1. BaMg (P4/mmm): HISS theoretical band gap 0.00 eV
2. FeAlGe (P4/nmm): DFT-HSE06 formation energy per atom 0.13 eV per atom
3. Ge1 Pd4 (#10): DFT-PBEsol density of states within about 0.4 eV of the Fermi energy 0.518 states/eV per atom
4. In1 Sc1 Y1 Zn1 (#216): MGGAC density of states within about 0.2 eV of the Fermi energy 0.625 states/eV per atom, mean Fermi speed 3.597 10⁵ m/s
5. Se1 Te2 Zn3 (#156): PET-OMat-S (machine-learned potential) bulk modulus B0 45 GPa
6. Ga1 I4 Li1 Na2 (#139): DFT-PBEsol V/N 31.3 Å³ per atom
7. Hg2 Mg1 Se5 Sn2 (#160): PET-OMat-S (machine-learned potential) lowest Γ-point phonon frequency excluding acoustic modes (imaginary reported as negative) -37.94 1/cm
8. Mg2C (Fm-3m), +2.25% biaxial strain in the (110) plane, other dimensions held: r2SCAN+D4 lowest Γ-point phonon frequency excluding acoustic modes (imaginary reported as negative) 354.5 1/cm, mean electronic dielectric constant ε∞ 8.059, directionally averaged long-wavelength refractive index 2.839
9. Br5 In3 Na2 (#12): GW (G0W0 from r2SCAN) theoretical band gap 3.22 eV
10. Ra2LaSbO6 (R-3): DFT-r2SCAN (remark: doubtful) formation energy per atom -2.81 eV per atom
11. Ba2 Cu3 S5 (#65), +3% biaxial strain parallel to (001): HISS (remark: doubtful: it relaxed to a cell whose proportions differ from the given one's by over 8%) density of states within about 0.2 eV of the Fermi energy 0.094 states/eV per atom, ΔE vs. the undeformed cell 18.36 meV per atom, mean biaxial stress (tension positive) 3.751 GPa
12. La2SbSe (R-3m), on the lattice of La2AsSe: DFT-r2SCAN basal-plane ρe-ph at 300 K 24.75 μΩ-cm, phonon-limited electrical resistivity ρc at 300 K 20.87 μΩ-cm, EPC constant λ 0.267, electron mean free path at 300 K 9.277 nm
13. As1 Li1 Ni2 P1 (#63): PET-OMat-S (machine-learned potential) V/N 14.3 Å³ per atom
14. CaZn2Ga4 (I4/mmm): r2SCAN+SOC theoretical band gap 0.00 eV
15. ZnTlAsSe (R3m): DFT-PBEsol elastic stiffness c33 92.52 GPa, elastic stiffness c44 19.17 GPa, Poisson's ratio νH in the Hill approximation 0.316, aggregate compressional wave velocity VP 3.498 km s⁻¹, shear sound speed (polycrystalline) 1.816 km s⁻¹, Debye temperature from elastic constants 203.1 K
16. Au2 S4 Si1 Zn1 (#31): vdW-DF2 V/N 23.7 Å³ per atom
17. Na3BiSe4 (I-42m): DFT-PBEsol (remark: doubtful) static dielectric constant ε0 8.6
18. Au1 O2 Y2 (#139): OFR2 formation energy per atom -2.72 eV per atom
19. SbAsTe3 (Cm): rVV10 (remark: without LO-TO splitting) highest phonon wavenumber at q = 0 (without LO–TO splitting) 168 1/cm
20. rhodium (#194), -1% biaxial strain parallel to (0001): DFT-r2SCAN cell length a 2.661 Å, c 8.839 Å, density 12.61 g/cm^3, average nearest-neighbor distance 2.661 Å, minimum distance from Rh to its nearest neighbors 2.661 Å, longest Rh bond length in the first coordination shell 2.691 Å; vs measured: unstrained Rh (Fm-3m): density 12.44 g/cm³ (at STP)
21. As4 Cd3 Hg1 Sb4 (#160), +3% biaxial strain parallel to (0001): r2SCAN-L V/N 28.3 Å³ per atom
22. silicon phosphide (#164), -1% biaxial strain parallel to (0001): HSE06+D3(BJ) theoretical minimum direct energy gap 2.775 eV; vs measured: unstrained SiP (Cmc21): band gap 1.71 eV
23. Li2In2Se3Te (C2): DFT-r2SCAN (remark: without LO-TO splitting) highest phonon wavenumber at q = 0 (without LO–TO splitting) 336 1/cm
24. As1 B4 Sb3 (#121): DFT-r2SCAN formation energy per atom 0.22 eV per atom